{"formula": "CoNi2TeO6", "sg": "R3", "case": "+1.5% biaxial strain in the (0001) plane", "xc": "PET-OMat-S (machine-learned potential)", "volume per atom [Å³/atom]": 11}
{"formula": "monoclinic Ge2 Pd1 Pt3 Si2", "sg": "Pm", "case": "(001) in-plane biaxial strain of -1.2%", "xc": "MACE-MPA-0 (machine-learned potential)", "strain energy per atom [meV atom⁻¹]": 2.902, "average in-plane stress (σxx + σyy)/2 (tensile > 0) [GPa]": -2.474}
{"formula": "hexagonal Ga2 S1 Se1", "sg": "P-6m2", "case": "under uniaxial strain of -0.8% in the [1-100] direction", "xc": "PBE+D3(BJ)", "⟨ε⊥⟩ [%]": 0.197}
{"formula": "calcite-type zinc carbonate", "case": "uniaxial strain ∥ [0001]: -3.6%, transverse dimensions constant", "xc": "DFT-PBEsol", "εs": 10, "experiment": "unstrained ZnCO3 (R-3c): static permittivity = 9.58 (powder, coaxial line at 900 MHz)"}